Simulation summary

| Compound | Space group | System | Functional | Remark | Result | experiment |
|---|---|---|---|---|---|---|
| AuAg2Sn | P-6m2 | - | r2SCAN meta-GGA | doubtful | basal-plane resistivity due to electron-phonon scattering at 300 K 13.90 uOhm cm; ρ<sub>ph</sub>(300 K) along c 19.36 uOhm cm; dimensionless electron–phonon coupling λ<sub>el</sub>-ph 0.878 | - |
| V | Im-3m | - | DFT (PBE) | - | C<sub>44</sub> 20.03 GPa; Poisson's ratio ν<sub>H</sub> in the Hill approximation 0.414; longitudinal sound speed in the polycrystalline material 5.987 km/s; transverse wave speed c<sub>T</sub> in a polycrystalline solid 2.297 km/s; Debye characteristic temperature from elastic data 326.0 K | C44 = 42.6 GPa (bcc, 298 K), Poisson's ratio = 0.365 (isotropic), longitudinal speed of sound = 6000 m/s (bcc), transverse speed of sound = 2774 m/s (293 K), Debye temperature = 399 K (0 K, from elastic constants) |
| ordered Cd<sub>0.5</sub>Zn<sub>0.5</sub>S | P-4m2 | P = 1 GPa | DFT (PBEsol) | - | hole effective mass (harmonic mean over directions) 0.319 mₑ | - |
| Ti<sub>2</sub>RuMo | P4/mmm | - | SevenNet-l3i5 (machine-learned potential) | - | lowest zone-center optical phonon frequency (negative if imaginary) 145.7 1/cm | - |
| PdS | P4<sub>2</sub>/mmc | - | DFT (PBE) | doubtful: it includes the strain energy of another functional's geometry | ΔH<sub>f</sub> -0.36 eV/atom | PdS (P42/m): formation enthalpy = -75 kJ/mol |
| GaAlSb2 | R-3m | - | PBE+D3(BJ) | - | mean atomic volume 23.5 Å3/atom | - |
| antiperovskite MgCNi<sub>3</sub> | - | P = 12 GPa | DFT (PBE) | - | mean atomic volume 10.5 Å3/atom | - |
| ordered Zn<sub>0.5</sub>Hg<sub>0.5</sub>S | P-4m2 | - | PET-OMAD-S (machine-learned potential) | - | mean atomic volume 22.0 Å3/atom | - |
| HfSiC<sub>2</sub> | R3m | +1% [0001] uniaxial strain | r2SCAN meta-GGA | - | mean transverse normal strain -0.244 % | - |
| LaCo<sub>2</sub>B<sub>2</sub> | I4/mmm | +2% [001] uniaxial strain | DFT (PBEsol) | - | lowest zone-center optical phonon frequency (negative if imaginary) 121.3 1/cm; basal-plane resistivity due to electron-phonon scattering at 300 K 25.09 uOhm cm; ρ<sub>ph</sub>(300 K) along c 16.78 uOhm cm; dimensionless electron–phonon coupling λ<sub>el</sub>-ph 0.329; mean free path l<sub>e</sub> of conduction electrons at 300 K 7.095 nm | unstrained LaCo2B2 (I4/mmm): resistivity = 70 μΩ cm (polycrystal, 300 K, DC four-probe) |
| GaAlBAs<sub>3</sub> | P3m1 | - | PET-OMat-S (machine-learned potential) | - | C<sub>44</sub> 41.10 GPa; Poisson's ratio ν<sub>H</sub> in the Hill approximation 0.248; Vickers hardness (empirical model) 6.882 GPa; longitudinal sound speed in the polycrystalline material 5.494 km/s; transverse wave speed c<sub>T</sub> in a polycrystalline solid 3.179 km/s; Debye characteristic temperature from elastic data 384.5 K | - |
| HgCd<sub>2</sub>S<sub>3</sub> | P3m1 | lattice fixed to that of HgZn<sub>2</sub>S<sub>3</sub> | GLLB-SC | - | hole effective mass (harmonic mean over directions) 0.311 mₑ | - |